PBEsol run on rock-salt KCl (space group Fm-3m) finished: Poisson's ratio (Hill average) = 0.272, longitudinal speed of sound in a polycrystal = 3.970 km/s, transverse speed of sound in a polycrystal = 2.222 km/s, elastic Debye temperature = 235.7 K [experimental value: Poisson's ratio = 0.278 (rock salt, 295 K, Hill average from single-crystal elastic constants, ultrasonic pulse), longitudinal speed of sound = 3.946 km/s (rock salt, 298 K, Hill average from single-crystal elastic constants, ultrasonic pulse), transverse speed of sound = 2.178 km/s (NaCl structure, polycrystal, derived from elastic constants and density, VRH average), Debye temperature = 230 K (approximate)]
LDA run on rock-salt lithium hydride, at 20 GPa finished: Poisson's ratio (Hill average) = 0.175, longitudinal speed of sound in a polycrystal = 13.35 km/s, transverse speed of sound in a polycrystal = 8.376 km/s, elastic Debye temperature = 1551 K [experimental value: LiH (Fm-3m) at ambient pressure: Poisson's ratio = 0.089 (polycrystal, 298 K, 7Li isotope, Voigt average of single-crystal constants, ultrasound), longitudinal speed of sound = 10.15 km/s (polycrystal, 298 K, 7Li isotope, Voigt average of single-crystal constants, ultrasound), transverse speed of sound = 6.83 km/s (polycrystal, 298 K, 7Li isotope, Voigt average of single-crystal constants, ultrasound), Debye temperature = 953 K (0 to 300 K, calorimetric, 7LiH, average over temperature range)]
PBEsol run on BeTe (space group F-43m) finished: Poisson's ratio (Hill average) = 0.225, longitudinal speed of sound in a polycrystal = 4.725 km/s, transverse speed of sound in a polycrystal = 2.816 km/s, elastic Debye temperature = 330.7 K
PBEsol run on galena (lead monosulfide) (space group Fm3̄m) finished: Poisson's ratio (Hill average) = 0.268, longitudinal speed of sound in a polycrystal = 3.678 km/s, transverse speed of sound in a polycrystal = 2.072 km/s, elastic Debye temperature = 232.5 K [experimental value: Poisson's ratio = 0.276 (isotropic average of measured elastic constants), longitudinal speed of sound = 3460 m/s (NaCl type), transverse speed of sound = 1910 m/s (NaCl type), Debye temperature = 229 K (rock salt, 300 K)]
PBEsol run on antifluorite disodium selenide finished: Poisson's ratio (Hill average) = 0.247, longitudinal speed of sound in a polycrystal = 4.164 km/s, transverse speed of sound in a polycrystal = 2.415 km/s, elastic Debye temperature = 269.4 K
LDA run on fluorite CdF2 (space group Fm-3m) finished: Poisson's ratio (Hill average) = 0.371, longitudinal speed of sound in a polycrystal = 5.118 km/s, transverse speed of sound in a polycrystal = 2.319 km/s, elastic Debye temperature = 335.8 K [experimental value: Poisson's ratio = 0.358 (fluorite, 295 K, Hill average of single-crystal constants, ultrasonic pulse), longitudinal speed of sound = 4.838 km/s (fluorite, 295 K, Hill average of single-crystal constants, ultrasonic pulse), transverse speed of sound = 2.274 km/s (fluorite, 295 K, Hill average of single-crystal constants, ultrasonic pulse), Debye temperature = 321.9 K (fluorite, 295 K, from elastic constants, Hill average of single-crystal constants, ultrasonic pulse)]
r2SCAN run on Ca3GeAs (space group Pm-3m) finished: Poisson's ratio (Hill average) = 0.249, longitudinal speed of sound in a polycrystal = 4.844 km/s, transverse speed of sound in a polycrystal = 2.801 km/s, elastic Debye temperature = 289.4 K
PBEsol run on caesium hexafluoronickelate(IV) (space group Fm3̄m) finished: Poisson's ratio (Hill average) = 0.323, longitudinal speed of sound in a polycrystal = 2.587 km/s, transverse speed of sound in a polycrystal = 1.324 km/s, elastic Debye temperature = 164.9 K
PBE run on caesium calcium hydride (space group Pm3̄m) finished: Poisson's ratio (Hill average) = 0.177, longitudinal speed of sound in a polycrystal = 4.077 km/s, transverse speed of sound in a polycrystal = 2.553 km/s, elastic Debye temperature = 309.7 K
PBEsol run on AlBN₂ (space group P4̄m2), +2% biaxial strain in the (110) plane finished: Poisson's ratio (Hill average) = 0.216, longitudinal speed of sound in a polycrystal = 11.98 km/s, transverse speed of sound in a polycrystal = 7.210 km/s, elastic Debye temperature = 1176 K
PET-OMAD-S (machine-learned potential) run on B2 AgSc finished: Poisson's ratio (Hill average) = 0.333, longitudinal speed of sound in a polycrystal = 4.421 km/s, transverse speed of sound in a polycrystal = 2.213 km/s, elastic Debye temperature = 275.4 K
PBE run on 3C-carborundum, at 2 GPa finished: Poisson's ratio (Hill average) = 0.167, longitudinal speed of sound in a polycrystal = 12.14 km/s, transverse speed of sound in a polycrystal = 7.682 km/s, elastic Debye temperature = 1153 K [experimental value: SiC (3C, F-43m) at ambient pressure: Debye temperature = 1200 K (300 K); SiC (cubic, F-43m) at ambient pressure: longitudinal speed of sound = 11.2 km/s; SiC (phase not stated) at ambient pressure: transverse speed of sound = 7.27 km/s (approximate); SiC (β, F-43m) at ambient pressure: Poisson's ratio = 0.17]
PBEsol run on halite (common salt) finished: Poisson's ratio (Hill average) = 0.254, longitudinal speed of sound in a polycrystal = 4.588 km/s, transverse speed of sound in a polycrystal = 2.634 km/s, elastic Debye temperature = 310.6 K [experimental value: Poisson's ratio = 0.25 (rock salt), longitudinal speed of sound = 4.5 km/s (halite, isotropic polycrystal average), transverse speed of sound = 2.63 km/s (halite, isotropic polycrystalline average), Debye temperature = 321 K (0 K)]
PBEsol run on L21 AlRu₂Nb, at 12 GPa finished: Poisson's ratio (Hill average) = 0.297, longitudinal speed of sound in a polycrystal = 7.108 km/s, transverse speed of sound in a polycrystal = 3.822 km/s, elastic Debye temperature = 530.4 K
PBEsol run on Heusler InAu₂Zr finished: Poisson's ratio (Hill average) = 0.397
PBEsol run on AuCaSb (space group F4̄3m) finished: Poisson's ratio (Hill average) = 0.293, longitudinal speed of sound in a polycrystal = 3.692 km/s, transverse speed of sound in a polycrystal = 1.997 km/s, elastic Debye temperature = 226.6 K
PBEsol run on zinc-blende ZnS (space group F4̄3m) finished: Poisson's ratio (Hill average) = 0.313, longitudinal speed of sound in a polycrystal = 5.479 km/s, transverse speed of sound in a polycrystal = 2.859 km/s, elastic Debye temperature = 356.0 K [experimental value: Poisson's ratio = 0.29 (sphalerite, CVD material), longitudinal speed of sound = 5.51 km/s (β), transverse speed of sound = 2.776 km/s (295 K, Voigt-Reuss-Hill average of measured elastic constants), Debye temperature = 315 K (zincblende)]
PBEsol run on bcc wolfram finished: Poisson's ratio (Hill average) = 0.293, longitudinal speed of sound in a polycrystal = 5.246 km/s, transverse speed of sound in a polycrystal = 2.840 km/s, elastic Debye temperature = 376.6 K [experimental value: Poisson's ratio = 0.29 (wire), longitudinal speed of sound = 5410 m/s (polycrystal, drawn), transverse speed of sound = 2890 m/s (298 K, annealed), Debye temperature = 310 K (bcc, 298 K)]
PBEsol run on GaAl2BN4 (space group I-42m), +0.8% biaxial strain in the (100) plane finished: Poisson's ratio (Hill average) = 0.232, longitudinal speed of sound in a polycrystal = 9.976 km/s, transverse speed of sound in a polycrystal = 5.892 km/s, elastic Debye temperature = 919.6 K
PBEsol run on half-Heusler PdLuSb finished: Poisson's ratio (Hill average) = 0.293, longitudinal speed of sound in a polycrystal = 4.121 km/s, transverse speed of sound in a polycrystal = 2.230 km/s, elastic Debye temperature = 263.6 K
PBEsol run on cesium silicofluoride (space group Fm3̄m) finished: Poisson's ratio (Hill average) = 0.332, longitudinal speed of sound in a polycrystal = 2.664 km/s, transverse speed of sound in a polycrystal = 1.335 km/s, elastic Debye temperature = 166.6 K
PBEsol run on MgO (space group Fm-3m), -2.4% biaxial strain in the (111) plane finished: Poisson's ratio (Hill average) = 0.198, longitudinal speed of sound in a polycrystal = 9.995 km/s, transverse speed of sound in a polycrystal = 6.131 km/s, elastic Debye temperature = 968.6 K [experimental value: unstrained MgO (Fm-3m): Poisson's ratio = 0.18 (298 K), longitudinal speed of sound = 9.692 km/s; unstrained MgO (periclase, Fm-3m): Debye temperature = 940 K (approximate value); unstrained MgO (rock salt, Fm-3m): transverse speed of sound = 6.046 km/s (298 K, Hill average of single-crystal elastic constants, ultrasonic pulse)]
PET-OMAD-S (machine-learned potential) run on LiF (space group Fm-3m) finished: Poisson's ratio (Hill average) = 0.231, longitudinal speed of sound in a polycrystal = 7.730 km/s, transverse speed of sound in a polycrystal = 4.575 km/s, elastic Debye temperature = 753.9 K [experimental value: Poisson's ratio = 0.216 (isotropic average of measured elastic constants), longitudinal speed of sound = 7.323 km/s (isotropic speed), transverse speed of sound = 4.31 km/s, Debye temperature = 730 K (approximate, at or below 40 K)]
PBEsol run on B3 aluminium antimonide finished: Poisson's ratio (Hill average) = 0.271, Vickers hardness (empirical estimate) = 4.406 GPa, longitudinal speed of sound in a polycrystal = 4.681 km/s, transverse speed of sound in a polycrystal = 2.626 km/s, elastic Debye temperature = 282.6 K [experimental value: Poisson's ratio = 0.33 (zincblende), Knoop hardness = 4 GPa, longitudinal speed of sound = 4.91 km/s, transverse speed of sound = 2.84 km/s, Debye temperature = 292 K]
PET-OMAD-S (machine-learned potential) run on MgY (space group R3̄m) finished: Poisson's ratio (Hill average) = 0.276, longitudinal speed of sound in a polycrystal = 4.423 km/s, transverse speed of sound in a polycrystal = 2.460 km/s, elastic Debye temperature = 273.4 K
PBEsol run on zinc-blende aluminum monophosphide finished: Poisson's ratio (Hill average) = 0.275, Vickers hardness (empirical estimate) = 6.944 GPa, longitudinal speed of sound in a polycrystal = 7.933 km/s, transverse speed of sound in a polycrystal = 4.419 km/s, elastic Debye temperature = 535.9 K [experimental value: microindentation hardness = 5.5 GPa, Debye temperature = 687 K (300 K)]
PBEsol run on zinc-blende ZnTe finished: Poisson's ratio (Hill average) = 0.294, longitudinal speed of sound in a polycrystal = 3.803 km/s, transverse speed of sound in a polycrystal = 2.054 km/s, elastic Debye temperature = 224.9 K [experimental value: Poisson's ratio = 0.3, longitudinal speed of sound = 3.8 km/s (298 K), Debye temperature = 219.3 K (calorimetric, extrapolated to 0 K)]
PBEsol run on antiperovskite Ca₃NGe finished: Poisson's ratio (Hill average) = 0.224, longitudinal speed of sound in a polycrystal = 5.987 km/s, transverse speed of sound in a polycrystal = 3.573 km/s, elastic Debye temperature = 422.8 K
PBEsol run on zinc-blende ZnO, +1.2% uniaxial strain along [110] finished: Poisson's ratio (Hill average) = 0.376, longitudinal speed of sound in a polycrystal = 5.869 km/s, transverse speed of sound in a polycrystal = 2.614 km/s, elastic Debye temperature = 385.6 K [experimental value: unstrained ZnO (P63mc): longitudinal speed of sound = 6.4 km/s (300 K); unstrained ZnO (wurtzite, P63mc): Poisson's ratio = 0.356 (single crystal, average computed from measured stiffnesses), transverse speed of sound = 2945 m/s, Debye temperature = 416 K (calorimetric, low-temperature limit)]
PBEsol run on rock-salt scandium(III) nitride (space group Fm3̄m), at 6 GPa finished: Poisson's ratio (Hill average) = 0.201, longitudinal speed of sound in a polycrystal = 10.28 km/s, transverse speed of sound in a polycrystal = 6.288 km/s, elastic Debye temperature = 932.5 K [experimental value: ScN (Fm-3m) at ambient pressure: Debye temperature = 721 K]
PBEsol run on B2 ZrRu (space group Pm-3m) finished: Poisson's ratio (Hill average) = 0.315, longitudinal speed of sound in a polycrystal = 5.737 km/s, transverse speed of sound in a polycrystal = 2.982 km/s, elastic Debye temperature = 387.6 K
PET-OMAD-S (machine-learned potential) run on perovskite potassium trifluoromagnesate (space group Pm3̄m) finished: Poisson's ratio (Hill average) = 0.237, longitudinal speed of sound in a polycrystal = 6.512 km/s, transverse speed of sound in a polycrystal = 3.824 km/s, elastic Debye temperature = 540.6 K [experimental value: Poisson's ratio = 0.233 (perovskite, single crystal, 293 K, Hill average of single-crystal constants, ultrasonic pulse), longitudinal speed of sound = 6.669 km/s (cubic perovskite, 293 K, Hill average of single-crystal elastic constants, ultrasonic pulse), transverse speed of sound = 3.934 km/s (cubic perovskite, 293 K, Hill average of single-crystal elastic constants, ultrasonic pulse), Debye temperature = 570 K (120 K, from elastic constants, VRH average of Reshchikova's)]